Simulation summary

Calculations on monoclinic CaPb2O2Cl2 (C2/m, #12) with DFT-HSE06 yield a computed band gap E_g of 3.46 eV.
Calculations on rhombohedral ordered Ga0.5Al0.5Sb (R3m, #160) with G0W0 with spin-orbit coupling yield a computed band gap E_g of 0.88 eV.
Calculations on trigonal RbY(SeO4)2 (P-3m1, #164) with DFT-HSE06 yield a computed band gap E_g of 6.10 eV.
With G0W0 with spin-orbit coupling, we obtain for trigonal Ca4Nb2O9 (P-3c1, #165) a computed band gap E_g of 6.27 eV.
Calculations on rhombohedral ZnHfO3 (R-3c, #167) with an optimally tuned hybrid with spin-orbit coupling yield a computed band gap E_g of 5.93 eV.
With DFT-r2SCAN, we obtain for Cs2Ca2Be3F12 (P213) a computed band gap E_g of 8.09 eV.
As measured, ZnGa2GeN4 (alloy, P63mc) has a band gap of 3.02 eV. With TASK, we obtain for tetragonal ZnGa2GeN4 (I-42m, #121) a computed band gap E_g of 2.65 eV.
In experiments on BaTi(PO4)2 (phase not stated), the band gap is 3.8 eV (298 K). Calculations on alpha-BaTi(PO4)2 with DFT-r2SCAN yield a computed band gap E_g of 3.14 eV.
Calculations on CaMgO2 (P-4m2) with GW (G0W0 from r²SCAN) yield a computed band gap E_g of 5.29 eV.
With r²SCAN+rVV10, we obtain for monoclinic titanium tritelluride (P21/m, #11) a computed band gap E_g of 0.00 eV.
Calculations on trigonal InSnS3 (P-31m, #162) with DFT-HSE06 yield a computed band gap E_g of 1.00 eV.
With DFT-r2SCAN, we obtain for tetragonal Hf4NiAs (I422, #97) a computed band gap E_g of 0.00 eV.
With TASK, we obtain for chalcopyrite Ga0.5Al0.5As a computed band gap E_g of 2.43 eV.
When MgSiO3 (enstatite, Pbca) is measured, the band gap is 8.8 eV (300 K, normal-incidence specular reflectance). With an optimally tuned hybrid, we obtain for bridgmanite (MgSiO3) (Pnma) a computed band gap E_g of 9.60 eV.
With G0W0 with spin-orbit coupling, we obtain for tetragonal MgHgSi2P4 (I-4, #82) a computed band gap E_g of 2.31 eV.
Calculations on rhombohedral ordered Ba0.75Ca0.25O (R-3c, #167) with TASK yield a computed band gap E_g of 3.46 eV.
Calculations on tetragonal LiAg2AsSe4 (I-42m, #121) with r²SCAN+rVV10 yield a computed band gap E_g of 0.47 eV.
Calculations on hexagonal ScRh6SiP3 (P-6, #174) with DFT-r2SCAN yield a computed band gap E_g of 0.00 eV.
Calculations on monoclinic Ag2HgSiTe2Se2 (C2, #5) with r²SCANh yield a computed band gap E_g of 0.92 eV.
Calculations on TlIn2GaTe4 (I222) with DFT-HSE06 yield a computed band gap E_g of 0.53 eV.
Calculations on orthorhombic TcAl2 (Fddd, #70) with DFT-r2SCAN yield a computed band gap E_g of 0.00 eV.
With DFT-r2SCAN, we obtain for tetragonal TaNiPt2 (I4/mmm, #139) a computed band gap E_g of 0.00 eV.
With DFT-HSE06, we obtain for MgZn4Se5 (P3m1) a computed band gap E_g of 2.51 eV.
With an optimally tuned hybrid, we obtain for monoclinic (C4H3O2N2F)(C2H3OF3) (P21, #4) a computed band gap E_g of 6.48 eV.
With HSEsol, we obtain for monoclinic ordered GeTe0.5Se0.5 (Pm, #6) a computed band gap E_g of 0.54 eV.
Experimentally, BaBi2O6 (P-31m) has an optical gap of 1.93 eV (diffuse reflectance). With DFT-HSE06, we obtain for trigonal BaBi2O6 (P-31m, #162) a computed band gap E_g of 2.81 eV.
With DFT-HSE06, we obtain for orthorhombic CsNdHgSe3 (Cmcm, #63) (remark: 4f levels left out) a computed band gap E_g of 2.27 eV.
Calculations on LiBSe2 (I-42d) with DFT-HSE06 yield a computed band gap E_g of 2.76 eV.
With DD-RSH-CAM with spin-orbit coupling, we obtain for monoclinic stannic sulfate (C2/c, #15) a computed band gap E_g of 7.94 eV.
With DFT-HSE06, we obtain for cubic Zn2Ti3O8 a computed band gap E_g of 4.49 eV.
With DFT-r2SCAN, we obtain for tetragonal Co3B2 (P4/mbm, #127) a computed band gap E_g of 0.00 eV.
With DFT-HSE06, we obtain for cubic Sr3Sn5O12 (Ia-3d, #230) a computed band gap E_g of 0.00 eV.